CaAl$_{2}$Si$_{2}$ (11$\bar{2}$0) surface in No. 164, thickness t = 8.3 Å | PBE+D4 | E$_{vac}$ − E$_{VBM}$: 3.89 eV
HfSiC$_{2}$ in No. 156, Nb atom occupying a Hf lattice site (site 3 of 3), 1 of 12 replaced | DFT (PBEsol) (remark: doubtful) | substitution energy: 0.38 eV
PbWO$_{4}$ (lead tungstate) in No. 15, neutral native O interstitial, pure-element reservoirs, 24-atom supercell | DFT (PBEsol) (remark: doubtful: it includes the strain energy of another functional's geometry) | E$_{form}$: 1.61 eV
K5NaMnCl8 in Immm | DFT (PBEsol) | shear modulus (VRH average): 9.83 GPa | VRH-averaged elastic modulus E: 25.01 GPa | max. Γ phonon freq. (computed cell): 202.4 cm⁻¹ | maximum site-projected spin moment: 4.348 μ_B | ΔE$_{mix}$ vs. Fm$\bar{3}$m Na$_{6}$MnCl$_{8}$ and Fm$\bar{3}$m K$_{6}$MnCl$_{8}$: 9.981 meV/atom | polycrystalline Poisson's ratio ν (Hill average): 0.272
paraelectric antimony sulfoiodide, Si atom occupying a Sb lattice site, 1 of 8 replaced | rev-vdW-DF2 (remark: doubtful) | calculated widest DOS gap near the Fermi level E$_{F}$: 0.355 eV [observed: undoped SbSI (Pnma): band gap = 1.88 eV]
InAg$_{3}$O$_{2}$ in No. 51 | DFT (PBE) | electronic density of states near the Fermi level (within about 0.4 eV): 0.170 states/eV per atom
HfTiO$_{4}$ (hafnium titanate) in No. 12, (001) slab, thickness t = 14.5 Å | DFT (PBEsol) | average nearest-neighbor distance ⟨d$_{NN}$⟩: 1.931 Å | z$_{max}$ − z$_{min}$ of the slab's atomic positions: 13.05 Å | separation of the closest pair of atoms: 1.803 Å
Sn$_{2}$Si$_{2}$S$_{2}$Te$_{5}$Se, isolated sheet | PET-OMat-S (machine-learned potential) | formation enthalpy: -0.13 eV/atom
NiTeSe in P3m1, (11-20) surface, 5.6 Å film | PET-OMat-S (machine-learned potential) | surface formation energy: 0.55 J/m2
Ge$_{3}$Si$_{3}$N$_{8}$ in No. 174 | PBE0 | calculated widest DOS gap near the Fermi level E$_{F}$: 5.522 eV | calculated HOMO-LUMO energy gap ΔE$_{HL}$: 5.522 eV
TaNbC (11$\bar{2}$0) surface in No. 156, thickness t = 7.8 Å | DFT (PBE) | surface formation energy: 3.21 J/m2
zinc-blende aluminum nitride (110) surface, thickness t = 10.9 Å | HSE06@PBE | calculated minimum direct band gap: 4.040 eV [observed: AlN (F-43m): smallest direct gap = 5.93 eV (film, spectroscopic ellipsometry)]
In$_{2}$Te$_{5}$ (diindium pentatelluride) in No. 87, (100) slab, thickness t = 8.0 Å | PBE+D3(BJ) | EA: 3.86 eV
BaSi$_{2}$ (barium disilicide) in No. 191, (11$\bar{2}$0) slab, thickness t = 4.1 Å | DFT (PBE) (remark: doubtful: it includes the strain energy of another functional's geometry) | surface formation energy: 0.56 J/m2
Ga$_{4}$AlP$_{5}$ (100) surface in No. 82, thickness t = 17.4 Å | PBE+D3 | calculated minimum direct band gap: 1.357 eV
L10 iron platinum (101) surface in No. 123, thickness t = 8.7 Å | DFT (PBE) | electronic density of states near the Fermi level (within about 0.2 eV): 0.876 states/eV per atom | spin polarization near the Fermi level: -55.66 % | maximum site-projected spin moment: 3.066 μ_B